DFT results

Task: estimate the GFN1-xTB (tight binding) result for cubic boron arsenide (F-43m) ((001) in-plane biaxial strain of +1.5%).
Answer: computed bandgap 1.04 eV
Experiment gives unstrained BAs (zincblende, F-43m) a band gap of 1.82 eV.

Q: What does GW (G₀W₀@PBE) give for O3-NaScO2 (R-3m)?
A: The computed bandgap is 6.47 eV.

Q: What does DFT (PBEsol) give for GaBAs2 (R-3m)?
A: The computed bandgap is 0.00 eV.

Task: estimate the DFT (PBEsol) result for CrB-type NbB (Cmcm) (-1% uniaxial strain along [010]).
Answer: computed bandgap 0.00 eV
When unstrained NbB (B_f, Cmcm) is measured, the band gap is 0 eV (a metal, no gap).

Q: What does DFT (PBEsol) give for Cu2RhPt (I4/mmm)?
A: The computed bandgap is 0.00 eV.

Q: What does HSEsol give for CaBe2P2 (P-3m1)?
A: The computed bandgap is 1.32 eV.

Q: What does DFT (PBEsol) give for cooperite (platinum monosulfide) ((001) plane strained biaxially by -3%, remaining dimensions unchanged)?
A: The computed bandgap is 0.55 eV.
Experiment gives unstrained PtS (P42/mmc) an optical gap of 1.4 eV (at an unstated temperature, by diffuse reflectance).

Task: estimate the DFT (PBEsol) result for ordered Ga0.5In0.5N (R3m).
Answer: computed bandgap 0.18 eV
Experimentally, Ga0.5In0.5N (alloy, wurtzite, P63mc) has a band gap of 1.75 eV (film, 295 K, optical absorption).

Task: estimate the GW (G₀W₀@PBE) result for ordered Cd0.5Hg0.5S (P3m1).
Answer: computed bandgap 0.72 eV

Task: estimate the DFT (PBEsol) result for LaRh2Si2 (I4/mmm) (on the lattice of LaCu2Si2).
Answer: computed bandgap 0.00 eV

Q: What does HSE06 hybrid DFT give for germania (I4_1/amd)?
A: The computed bandgap is 4.26 eV.
Measurements on GeO2 (rutile, P42/mnm) find a band gap of 4.68 eV (10 K, optical absorption).

Q: What does DFT (PBEsol) give for ordered Ta0.75Nb0.25C (Cmmm)?
A: The computed bandgap is 0.00 eV.